UPSe (space group P4/nmm), uniaxially strained by +2.4% along [001]
functional: GGA-PBEsol
cell length a: 3.800 angstrom
lattice constant c: 8.287 angstrom
density ρ: 9.655 g/cm³
average nearest-neighbour interatomic distance: 2.788 angstrom
distance from uranium to the closest atom in its first coordination shell: 2.838 angstrom
longest U bond length in the first coordination shell: 3.121 angstrom
expt.: unstrained UPSe (P4/nmm): a = 3.951, c = 8.185 Å (X-ray powder diffraction)

ThFe2Si2 (space group I4/mmm)
functional: PET-OMat-S (machine-learned potential)
remark: without LO-TO splitting
top zone-centre optical mode: 411 cm⁻¹